When Ni (Fm-3m) is measured, the Debye temperature is 450 K (fcc). Calculations on Ni [Fm-3m] with DFT-PBE yield a Debye temperature derived from elastic moduli of 492.7 K. When CsF (Fm-3m) is measured, the volume is 27.11 Å³/atom (diffraction). With DFT-PBEsol, we obtain for rock-salt CsF [Fm-3m] a cell volume per atom of 26 A^3/atom. Calculations on monoclinic In5 Sn1 [C2/m, no. 12] (-1.5% (010) biaxial strain) with PET-OMat-S (machine-learned potential) (remark: doubtful: it relaxed to a cell whose proportions differ from the given one's by over 8%) yield a cell volume per atom of 27 A^3/atom. Calculations on monoclinic Fe1 Rb1 Te2 [C2/c, no. 15] (-1.5% (100) biaxial strain) with DFT (r2SCAN) yield a maximum atom-resolved spin moment of 3.296 μB. Calculations on trigonal Hf1 Pt1 S2 Se2 [P3m1, no. 156] (-1% strain applied along the [1-100] axis) with r²SCAN+D3(BJ) (remark: doubtful) yield a hole effective mass (harmonic mean over directions) of 1.232 m0. Calculations on rhombohedral In2 Pd1 [R3m, no. 160] with rSCAN (remark: doubtful: it includes the strain energy of another functional's geometry) yield a formation energy of -0.3 eV/atom. With DFT-PBEsol, we obtain for hexagonal Ag1 Gd1 Ge1 [P-62m, no. 189] a calculated electronic band gap of 0.0 eV. Calculations on monoclinic O8 Sb2 V3 [P2₁/c, no. 14] with PBE+U yield a magnetic moment per atom of 0.4 μB/atom. With DFT (LDA), we obtain for InGaSe2 [P3m1] a calculated min. direct gap of 0.154 eV. Calculations on trigonal Br1 P1 Zn2 [P3m1, no. 156] with LAK (remark: doubtful) yield a hole effective mass (harmonic mean over directions) of 0.313 m0. Calculations on cubic Ag1 Al1 Ni2 [F-43m, no. 216] (at 6 GPa) with LAK yield a near-Fermi-level density of states (DOS, window half-width ≈ 0.2 eV) of 0.572 states/eV per atom and an average Fermi velocity of 5.739 10⁵ m/s. With PW91, we obtain for tetragonal Ca1 Pb1 Se2 [P4/mmm, no. 123] a calculated electronic band gap of 0.8 eV.